cadmoselite (CdSe) ((11-20) biaxial strain, ε = +1.6%) was studied in PBEsol, where its volume equals 28.7 Å³/atom. Experiment gives unstrained CdSe (P63mc) a volume of 28.05 Å³/atom (diffraction).
CuMoNi (#187) was studied in LDA, where its volume equals 11.9 Å³/atom.
Within r2SCAN+rVV10, MoSe2 (#186) is found to have a volume of 20.3 Å³/atom.
GaN (#160) was studied in r2SCAN, where its volume equals 11.4 Å³/atom. Measurements on GaN (P63mc) find a volume of 11.52 Å³/atom (diffraction).
rutile-type O2Zr ((001) biaxial strain, ε = +2%) was studied in MS-PBEl, where its volume equals 13.4 Å³/atom. Experiment gives unstrained O2Zr (P21/c) a volume of 11.74 Å³/atom (diffraction).
InLa6Pb3 (#25) was studied in HSE06 (remark: doubtful: it relaxed to a cell whose proportions differ from the given one's by over 8%), where its volume equals 34.5 Å³/atom.
Ba3CdRh6Zn2 (#12) was studied in HISS, where its volume equals 24.0 Å³/atom.
AlBGaInP4 (#82) was studied in r2SCAN, where its volume equals 19.0 Å³/atom.
Within r2SCAN, AuBaMg (#129) is found to have a volume of 30.6 Å³/atom.
Within HSE06, In2Ga2NSb3 (Pmm2) is found to have a volume of 26.2 Å³/atom.
Within PET-OMat-S (machine-learned potential), AlAuSr2 (#160) is found to have a volume of 35.7 Å³/atom.
Within vdW-DF3-opt1, AgAuCa2Se2Te4Y2 (#38) is found to have a volume of 26.4 Å³/atom.